{"formula": "W2MoO9", "sg": "#164", "xc": "PBEsol", "remark": "doubtful: the cell and its end members may not have kept one structure", "energy relative to the composition-weighted average of WO3 and MoO3 in their Pm-3m forms [meV/atom]": 1.556}
{"formula": "Nb2SC MAX phase(11-20)", "case": "6.5 Å film", "xc": "PBEsol", "density of states within about 0.2 eV of the Fermi energy [states/eV per atom]": 0.797}
{"formula": "Ga3AsSb2(100)", "sg": "#119", "case": "6.3 Å film", "xc": "PBEsol", "E_surf [J m⁻²]": 0.6}
{"formula": "wurtzite InN", "sg": "P63mc", "experiment": "band gap 0.7 eV (photoluminescence)", "xc": "HSE06", "theoretical band-gap energy [eV]": 0.8}
{"formula": "ZrHfSr2O6(100)", "sg": "#87", "case": "11.5 Å film", "xc": "r2SCAN", "ionization potential (IP) [eV]": 6.2}
{"formula": "Pb5SeTe4", "sg": "I4/mmm", "xc": "PBEsol", "theoretical band-gap energy [eV]": 0.4}
{"formula": "face-centered cubic Ag(001)", "case": "8.1 Å film", "experiment": "work function 4.64 eV (fcc, single crystal, (001) face)", "xc": "PBEsol", "E_vac − EF [eV]": 4.4}
{"formula": "ordered GeS0.5Se0.5", "sg": "#11", "case": "2D sheet, 3 layers", "experiment": "bulk GeS0.5Se0.5 (alloy, Pnma): band gap 1.28 eV (optical absorption)", "xc": "r2SCAN", "theoretical band-gap energy [eV]": 1.3}
{"formula": "CrB-type NiB", "experiment": "a = 2.925, b = 7.396, c = 2.966 Å (diffraction, on the paper's own axes), density 7.13 g/cm³ (CrB type)", "xc": "PBE", "lattice parameter along the a axis [Å]": 2.951, "unit-cell edge length b [Å]": 7.363, "unit-cell parameter c [Å]": 2.979, "calculated density [g/cm3]": 7.133, "mean NN distance [Å]": 1.946, "separation of the closest pair of atoms [Å]": 1.784}
{"formula": "GeSe", "case": "2D sheet", "xc": "PBE", "ionization potential (IP) [eV]": 4.5}
{"formula": "zinc-blende GaN", "sg": "#216", "case": "arsenic substituting for nitrogen, 1 in 27", "experiment": "undoped GaN (cubic, F-43m): band gap 3.23 eV (300 K)", "xc": "PBEsol", "theoretical largest spacing between adjacent energy levels near the Fermi level [eV]": 0.994, "theoretical HOMO-LUMO gap [eV]": 0.994}
{"formula": "Ga3P2As(11-20)", "sg": "#156", "case": "3.9 Å film", "xc": "LDA", "mean NN distance [Å]": 2.287, "slab thickness d between the centres of the outermost atoms [Å]": 2.578, "separation of the closest pair of atoms [Å]": 2.263}
{"formula": "Ni2AsBi(11-20)", "sg": "#187", "case": "3.8 Å film", "xc": "PBEsol", "E_vac − EF [eV]": 4.2}
{"formula": "tetragonal SnO", "case": "2D sheet, 2 layers", "experiment": "SnO (P4/nmm): electron affinity 3.8 eV (printed film about 4 nm thick, UPS)", "xc": "LDA", "E_vac − E_CBM [eV]": 3.8}
{"formula": "NbTaLiNaO6", "sg": "#5", "xc": "PBE", "heat of formation [eV/atom]": -2.6}
{"formula": "CaCdBr4", "sg": "C2/m", "case": "sheet, 1 layer", "xc": "LDA", "ionization potential (IP) [eV]": 7.6}